Simulation summary

formula; space group; system; measured; method; cell volume per atom [Å³/atom]
vanadium boride V3B4; Immm, No. 71; +1.6% equibiaxial strain in (001); unstrained V3B4 (Immm): volume = 8.52 Å³/atom (diffraction); r2SCAN; 8.7